Computed values

When VS (Pnma) is measured, a = 5.854, b = 3.31, c = 5.825 Å (diffraction, on the paper's own axes). When VS (phase not stated) is measured, the density is 4.89 g/cm³. Within PBEsol, MnP-type vanadium(II) sulfide is found to have an a-axis lattice constant of 5.770 angstrom, a unit-cell parameter b of 3.150 angstrom, a lattice parameter c of 5.716 angstrom, a density ρ of 5.306 g/cm³, a mean nearest-neighbour (NN) spacing of 2.304 angstrom and a shortest S–neighbor distance in the first coordination shell of 2.304 angstrom.

Sc₂AsPS₈ (space group P1) was studied in LDA, where its ΔHf equals -1.01 eV per atom.